GW (G0W0@r2SCAN) run on CdZnSe2 (Cm) finished: calculated minimum vertical gap between the valence and conduction bands = 2.08 eV, VBM quasiparticle weight Z = 0.78, spectral weight of the quasiparticle peak at the CBM = 0.81, calculated energy gap including spin-orbit interaction = 1.98 eV, calculated lowest direct energy gap with spin–orbit effects = 1.98 eV [observed: CdZnSe2 (alloy, F-43m): band gap = 2.1 eV (experimental value quoted from Adachi's 2009 compilation)]
r2SCAN+rVV10 run on Cs5NbS4F2 (Amm2) finished: EFG Vzz (Nb) = 1.63 ×10²¹ V/m², quadrupole asymmetry parameter for niobium = 0.58, unsigned quadrupole coupling constant (QCC) of Nb = 12.6 MHz, highest-frequency Nb NQR line = 2.04 MHz, EFG Vzz (F) = -0.22 ×10²¹ V/m², quadrupole asymmetry parameter for fluorine = 0.96